{"compound": "Ge2SeTe", "space_group": "R-3m", "method": "HSE06@PBE", "theoretical band gap [eV]": 0.4}
{"compound": "SnGeC4", "space_group": "P3m1", "method": "PET-MAD-S 1.6 (machine-learned potential)", "remark": "doubtful: the cell is unstable against strain in DFT", "elastic constant C44 [GPa]": 94.96, "Poisson's ratio (Hill average)": 0.288, "longitudinal speed of sound in a polycrystal [km/s]": 7.039, "transverse speed of sound in a polycrystal [km/s]": 3.844, "elastic Debye temperature [K]": 566.8}
{"compound": "CoBi2GeO6", "space_group": "R3", "system": "-2.25% biaxial strain in the (0001) plane, other dimensions held", "method": "PET-OMat-S (machine-learned potential)", "energy relative to the unstrained cell [meV/atom]": 13.30, "mean in-plane stress, positive in tension [GPa]": -7.893}
{"compound": "KSbS2", "space_group": "C2/c", "system": "+2.25% shear strain between [001] and [010]", "method": "MACE-MPA-0 (machine-learned potential)", "energy relative to the unstrained cell [meV/atom]": 0.203, "shear stress [GPa]": 0.096}
{"compound": "ReSSe", "system": "isolated sheet, on the lattice of WSSe", "method": "GGA-PBE", "density of states within about 0.2 eV of the Fermi level [states/eV per atom]": 1.270}
{"compound": "Sn2Cu", "space_group": "Fm-3m", "method": "GGA-PBEsol", "volume [Å³ per atom]": 22}
{"compound": "titanium orthosilicate (TiSiO4)", "space_group": "Cmmm", "system": "-1.6% biaxial strain in the (010) plane", "method": "PET-OMat-S (machine-learned potential)", "volume [Å³ per atom]": 9}
{"compound": "Cd2ZnS3", "space_group": "I-4m2", "method": "PBE0@PBE", "theoretical band gap [eV]": 2.9}
{"compound": "GeSi4C4Sn", "space_group": "P3m1", "system": "+1% biaxial strain in the (10-10) plane", "method": "r2SCAN meta-GGA", "volume [Å³ per atom]": 13}
{"compound": "ZrTa2TiSi4", "space_group": "Pmm2", "system": "+1.5% uniaxial strain along [010], other dimensions held", "method": "GGA-PBE", "mean distance to the nearest neighbour [Å]": 2.658, "shortest distance from Zr to its first shell of neighbours [Å]": 2.703, "longest distance from Zr to its first shell of neighbours [Å]": 3.137}
{"compound": "Al2NP", "space_group": "P-6m2", "method": "DFT-LDA", "remark": "without LO-TO splitting", "highest zone-center phonon frequency [cm⁻¹]": 759}
{"compound": "HfTe2", "space_group": "P63mc", "method": "PBE+D3(BJ)", "density of states within about 0.2 eV of the Fermi level [states/eV per atom]": 0.307, "shear modulus (Hill average) [GPa]": 19.76, "Young's modulus (Hill average) [GPa]": 48.62, "elastic constant C11 [GPa]": 72.98, "elastic constant C12 [GPa]": 14.81, "elastic constant C13 [GPa]": 13.14}
{"compound": "In4TeSeS2", "system": "isolated sheet, -2% uniaxial strain in its plane, at right angles to a shortest lattice vector", "method": "r2SCAN meta-GGA", "mean electron effective mass [electron masses]": 0.23}
{"compound": "ZrTi3Si4", "space_group": "Pmm2", "method": "DFT-LDA", "formation energy [eV per atom]": -0.6}
{"compound": "MnFe2", "space_group": "P-3m1", "system": "-4.5% biaxial strain in the (0001) plane, other dimensions held", "method": "GGA-PBE", "remark": "without LO-TO splitting", "highest zone-center phonon frequency [cm⁻¹]": 309}
{"compound": "wurtzite cadmium(II) selenide", "method": "GGA-PBEsol", "remark": "without LO-TO splitting", "highest zone-center phonon frequency [cm⁻¹]": 184}
{"compound": "face-centered cubic titanium", "method": "EAM (force field)", "bulk modulus [GPa]": 99, "lab value": "Ti (hexagonal, P63/mmc): bulk modulus 105 GPa"}
{"compound": "theta-tantalum(III) nitride", "space_group": "P-6m2", "method": "GGA-PBEsol", "bulk modulus [GPa]": 365, "lab value": "bulk modulus 369 GPa (powder, synchrotron XRD in a diamond anvil cell to 41 GPa)"}
{"compound": "In2AlAs3", "space_group": "C2221", "method": "GGA-PBEsol", "hole mass (harmonic mean over directions) [m_e]": 0.087, "energy relative to the I-4m2 order [meV/atom]": -6.818}
{"compound": "HfZrC2", "space_group": "R-3m", "system": "+3% shear strain between [1-100] and [0001]", "method": "optB88-vdW", "theoretical band gap [eV]": 0.0}
{"compound": "RuCo2NiSi8", "space_group": "Cmmm", "system": "-1% biaxial strain in the (001) plane", "method": "GGA-PBEsol", "theoretical band gap [eV]": 0.0}
{"compound": "cubic perovskite magnesium metastannate", "method": "GGA-PBEsol", "mean electron effective mass [electron masses]": 0.22}
{"compound": "W3MoSe4Te4", "space_group": "Cm", "system": "-0.8% biaxial strain in the (100) plane", "method": "PBE+D3(BJ)", "volume [Å³ per atom]": 22}
{"compound": "Sc2Ge2Te5", "space_group": "P-3m1", "system": "-3% biaxial strain in the (0001) plane, other dimensions held", "method": "B3LYP", "theoretical band gap [eV]": 1.3}
{"compound": "Ti4C3N", "space_group": "R-3m", "system": "+1.5% biaxial strain in the (0001) plane", "method": "rSCAN", "theoretical band gap [eV]": 0.0}
{"compound": "InBSCl4", "space_group": "F-43m", "method": "PET-MAD-S 1.6 (machine-learned potential)", "volume [Å³ per atom]": 26}
{"compound": "rock-salt ScAs", "space_group": "Fm-3m", "method": "GGA-PBEsol", "volume [Å³ per atom]": 20, "lab value": "volume 20.39 Å³/atom (diffraction)"}
{"compound": "zinc silicon nitride (ZnSiN2)", "space_group": "P3m1", "method": "GGA-PBE", "remark": "without LO-TO splitting", "highest zone-center phonon frequency [cm⁻¹]": 989}
{"compound": "Mo3Mn3IrAu", "space_group": "Pm", "method": "GGA-PBE", "volume [Å³ per atom]": 14}
{"compound": "NiZn5O6", "space_group": "P3m1", "system": "+2% biaxial strain in the (0001) plane, other dimensions held", "method": "GGA-PBEsol", "density of states within about 0.4 eV of the Fermi level [states/eV per atom]": 0.176, "spin polarisation near the Fermi level [%]": -76.59, "largest spin moment on one atom [μB]": 1.537, "energy relative to the unstrained cell [meV/atom]": 8.445, "mean in-plane stress, positive in tension [GPa]": 5.932}
{"compound": "FeC2N2S2", "space_group": "P-1", "system": "+1.6% biaxial strain in the (001) plane", "method": "rVV10", "longest distance from C to its first shell of neighbours [Å]": 1.177, "strain normal to the (001) plane [%]": -0.920}
{"compound": "half-Heusler YPdSb", "space_group": "F-43m", "method": "r2SCAN meta-GGA", "shear modulus (Hill average) [GPa]": 47.60, "Young's modulus (Hill average) [GPa]": 122.5, "elastic constant C11 [GPa]": 154.5, "elastic constant C12 [GPa]": 66.63, "elastic constant C44 [GPa]": 50.22}